First-principles data

scheelite-type strontium molybdate(VI); PET-OMAD-S (machine-learned potential); second-order elastic constant C44: 33.03 GPa; νH: 0.298; polycrystalline longitudinal sound velocity: 4.854 km/s; isotropic aggregate VS: 2.606 km/s; elastic Debye temperature θD: 356.4 K [measured: C44 = 34.99 GPa (single crystal), Poisson's ratio = 0.301 (Hill average from single-crystal elastic constants, ultrasonic pulse), longitudinal speed of sound = 5.106 km/s (298 K, Hill average from single-crystal elastic constants, ultrasonic pulse), transverse speed of sound = 2.83 km/s (298 K, Hill average from single-crystal elastic constants, ultrasonic pulse), Debye temperature = 373 K (calorimetric, relaxation calorimetry)]
D022 vanadium trialuminide; PBEsol; near-Fermi-level density of states (DOS, window half-width ≈ 0.2 eV): 0.206 states/eV per atom; Fermi velocity averaged over the Fermi surface: 2.156 10⁵ m/s; G_VRH: 104.8 GPa; polycrystalline Young's modulus (Hill): 246.7 GPa; second-order elastic constant C11: 236.1 GPa; second-order elastic constant C12: 100.8 GPa
AlGa2NP2 (Imm2); HSE06@PBE; calculated minimum vertical band gap: 1.160 eV
wurtzite GaN (P63mc); HSE06+D3(BJ); calculated bandgap: 3.24 eV [measured: band gap = 3.4 eV (hexagonal)]